DFT results

Formula; Symmetry; Theory; Remark; Heat of formation [eV per atom]; lab value
AlIn4PSb4; No. 119; DFT-PBEsol; -; -0.1; -
Hg2AgBSe2S2; No. 31; hybrid DFT (HSE06); -; -0.3; -
intermetallic ScPt2In; No. 119; r2SCAN+D3(BJ)-ATM+SOC; -; -0.9; -
intermetallic CaAlLaGa; No. 216; hybrid DFT (HSE06); doubtful: it includes the strain energy of another functional's geometry; -0.4; -
CsRbPb2Br6; Pmn21; optB86b-vdW; doubtful: it includes the strain energy of another functional's geometry; -1.6; -
Al4AsSb3; Pmm2; LAK; doubtful: it includes the strain energy of another functional's geometry; -0.3; -
beryllium lithium chloride (BeLi2Cl4); No. 121; DFT (r2SCAN); -; -1.9; BeLi2Cl4 (phase not stated): formation enthalpy -1320 kJ/mol, or -1.9544 eV/atom (298 K)
ordered CuS0.5Te0.5; No. 160; PET-OMAD-S (machine-learned potential); -; -0.1; -
platinum silicide (PtSi); No. 129; hybrid DFT (HSE06); -; -0.7; PtSi (Pnma): formation enthalpy -120 kJ/mol, or -0.62 eV/atom (298.15 K)
intermetallic HfMnCu3Zn; No. 160; DFT (LDA); "not the ground state; doubtful: it includes the strain energy of another functional's geometry"; 0.1; -
KScTe2; P-3m1; PET-OMAD-S (machine-learned potential); -; -1.2; -
cobalt aluminum germanide (Co5Al4Ge); No. 123; DFT (r2SCAN); -; -0.4; -
C-type Lu2Si2O7; -; optB88-vdW; -; -3.5; -
TaMoRu4Pt2; I4/mmm; optPBE-vdW; -; -0.3; -
cadmium aluminum oxide (Cd2Al2O5); No. 160; DFT (r2SCAN); -; -2.2; -
intermetallic CaAu5; No. 191; r2SCAN+SOC; doubtful: it includes the strain energy of another functional's geometry; -0.4; -
intermetallic Ti2CuAl; No. 47; DFT (LDA); -; -0.2; -
Fe4Al3; I4/mmm; BLYP; doubtful: it includes the strain energy of another functional's geometry; -0.2; -
CuAlSiO4; Imma; DFT (r2SCAN); -; -2.3; -
intermetallic Sc3ZnGa2; No. 123; MS2; doubtful: it includes the strain energy of another functional's geometry; -0.6; -
sodium mercury bismuth fluoride (NaHgBiF6); No. 143; vdW-DF3-opt1; -; -2.3; -
Cd3SnSeTe3; No. 160; DFT-PBEsol; -; -0.3; -
BaGe3Si; No. 107; hybrid DFT (HSE06); doubtful: it includes the strain energy of another functional's geometry; -0.1; -
BaCa2I2Br4; C2; PET-MAD-S 1.6 (machine-learned potential); -; -2.4; -